Cd₃Zn₂O₅ (cadmium zinc oxide) [#166], +2% uniaxial strain along [0001]; PBE; cell volume per atom: 12 Å^3/atom
TaGe [F-43m], at 4 GPa; PBEsol; cell volume per atom: 23 Å^3/atom
ZrO2 [P42/nmc], -0.5% biaxial strain in the (001) plane; rigid-ion Morse (force field) (remark: doubtful); cell volume per atom: 11 Å^3/atom; vs measured: unstrained ZrO2 (P42/nmc): volume = 11.13 Å³/atom (diffraction)
HfAl intermetallic [#123]; vdW-DF-cx; cell volume per atom: 18 Å^3/atom